Computed values

| crystal | space group | case | lab value | method | remark | result |
|---|---|---|---|---|---|---|
| Mo$_5$Ni | P$\bar{6}$m2 | - | - | PBE | - | cell volume per atom 15.2 Å^3/atom |
| RbNi$_2$F$_6$ | C2/c | - | - | r²SCAN | - | maximum site-projected spin moment 2.100 μ_B |
| VNb$_2$CN$_2$ | P$\bar{6}$m2 | using the TaNb$_2$CN$_2$ cell parameters | - | PBEsol | doubtful | c-axis Drude plasma frequency 1.476 eV |
| selenium (Se) | P3$_1$21 | uniaxial strain ∥ [0001]: +2% | unstrained Se (P3221): volume 27.10 Å³/atom (diffraction) | PBE+D3(BJ) | - | cell volume per atom 24.1 Å^3/atom |
| delafossite ScCuO$_2$ | R$\bar{3}$m | uniaxial strain ∥ [0001]: -1.2% | - | rigid-ion Morse (force field) | - | energy relative to the unstrained structure 2.766 meV per atom; uniaxial stress (tension positive) -5.829 GPa |
| stannous oxide (SnO) | Pmn2$_1$ | +2.4% (010) biaxial strain, out-of-plane dimension fixed | - | LDA | - | energy relative to the unstrained structure 5.371 meV per atom; average in-plane stress (σ$_{xx}$ + σ$_{yy}$)/2 (tensile > 0) 1.862 GPa |
| Ba$_2$CaTeO$_6$ | I4/m | - | - | PBE+U | - | mean high-frequency relative permittivity 3.966; orientationally averaged refractive index in the long-wavelength limit 1.992; optical birefringence (extraordinary minus ordinary) 0.008 |
| KLaCr2O6 | P4/mmm | at 4 GPa | - | r²SCAN | - | N(E) within ~0.2 eV of E$_F$ 0.357 states/eV per atom; degree of spin polarisation around E$_F$ 100 %; maximum site-projected spin moment 1.631 μ_B |
| Nb$_3$Mo$_3$Co$_7$ | R3m | uniaxial strain ∥ [0001]: -1% | - | PBE | - | N(E) within ~0.4 eV of E$_F$ 1.259 states/eV per atom; energy relative to the unstrained structure 1.622 meV per atom; uniaxial stress (tension positive) -3.995 GPa |
| beta-titanium | - | - | - | LDA+SOC | - | N(E) within ~0.2 eV of E$_F$ 2.287 states/eV per atom; mean Fermi speed 3.003 10⁵ m/s |
| Na2TaNbO6 | R-3 | -2% uniaxial strain along [0001] | - | LDA | - | energy relative to the unstrained structure 3.102 meV per atom; uniaxial stress (tension positive) -4.321 GPa |
| Ta4GeAlC2 | P-6m2 | on the lattice of Zr4GeAlC2 | - | PBE | - | average nearest-neighbor distance ⟨d$_{NN}$⟩ 2.455 Å; Ta-site bond length averaged over the 3 nearest neighbours 2.258 Å |